Computed values

[PBEsol] FeCoB2 (space group P1): density of states within about 0.4 eV of the Fermi level = 0.713 states/eV per atom, spin polarisation near the Fermi level = -24.46 %, largest spin moment on one atom = 0.741 μB, energy relative to the Amm2 order = 5.498 meV/atom
[r2SCAN] MgP2 (space group Cmce): volume = 18.7 Å³ per atom
[B1WC] BaSrLaNbO6 (space group Cm): computed smallest direct gap = 4.771 eV, median energy of the optical transitions = 9.318 eV
[HSE06] Cd2BiPSe6 (space group Cmc2_1): computed band gap = 1.46 eV
[MGGAC] ZrCo2P2 (space group P-3m1) (remark: doubtful: the average over energy may be far from the value at the Fermi level itself, and can even change the other way): density of states within about 0.2 eV of the Fermi level = 0.815 states/eV per atom
[MACE-MPA-0 (machine-learned potential)] BaCu2P2 (space group P4/nmm), biaxial ε∥ = +1.5%, (001) plane: energy relative to the unstrained cell = 3.128 meV/atom, mean in-plane stress, positive in tension = 1.782 GPa
[M06-HF] CuAlSiTe4 (space group I-4), biaxial ε∥ = -1%, (001) plane: computed band gap = 6.17 eV
[r2SCAN-L] In3PAs2 (space group Immm): density of states within about 0.2 eV of the Fermi level = 0.557 states/eV per atom
[r2SCAN] Pb2HgSnTe4 (space group R3m) (remark: doubtful: this method may have relaxed the cell to another structure than the given one): volume = 32.7 Å³ per atom
[PBEsol] CSi7 (space group P-4m2): density of states within about 0.2 eV of the Fermi level = 0.058 states/eV per atom
[PBEsol+U] Sr2UCoO6 (space group Fm-3m) (remark: doubtful): density of states within about 0.2 eV of the Fermi level = 0.508 states/eV per atom, spin polarisation near the Fermi level = -99.91 %
[HSE06] Ba3W2O9 (space group R-3m): bulk modulus = 105 GPa
[LDA] rutile ruthenium dioxide, [100]–[001] shear strain: +6.75%: computed band gap = 0.00 eV [experimental value: unstrained RuO2 (P42/mnm): band gap 0 eV (a metal, no gap)]
[HSE06] PbZnSSe (space group P2/m): computed band gap = 0.00 eV
[PBEsol] Ru2Ir3Co (space group Amm2), -1% uniaxial strain along [100]: net moment = 0.14 μB per atom
[PBEsol] Be2IrZnO6 (space group R-3): net moment = 0.11 μB per atom
[r2SCAN+D3(BJ)] TeI4 (tellurium tetraiodide) (space group I4_1/amd): mean electron mass = 1.11 electron masses
[r2SCAN] In5PSb4 (space group R3m): volume = 33.2 Å³ per atom
[PET-OMAD-S (machine-learned potential)] Cs2LiLuI6 (space group Fm-3m): energy of formation = -1.49 eV per atom
[r2SCAN] Hf2TiPd4P4 (space group Pm), -1.5% uniaxial strain along [001]: volume = 16.0 Å³ per atom
[rigid-ion Morse (force field)] ZnTiO3 (zinc metatitanate) (space group Pnma): shear modulus (Hill average) = 101.9 GPa, Young's modulus (Hill average) = 254.2 GPa, Poisson's ratio (Hill average) = 0.248, longitudinal speed of sound in a polycrystal = 7.528 km/s, transverse speed of sound in a polycrystal = 4.360 km/s, elastic Debye temperature = 668.9 K
[WC] Cs3MoO3H3 (space group R3), -1% uniaxial strain along [1-100] (remark: doubtful): hole mass (harmonic mean over directions) = 9.219 m_e
[HSE06] Na3LiS4 (space group Amm2): computed band gap = 2.96 eV
[r2SCAN] BaCa5Ir2O12 (space group P1): density = 5.178 g/cm³, mean distance to the nearest neighbour = 2.066 Å, lattice constant a = 6.620 Å, lattice constant b = 6.657 Å, lattice constant c = 6.666 Å, mean distance from the Ba site to its 6 nearest neighbours = 2.562 Å